DFT results

[rev-vdW-DF2] rock-salt ScAs (Fm-3m): volume = 20 Å³/atom [experimental value: volume 20.39 Å³/atom (diffraction)]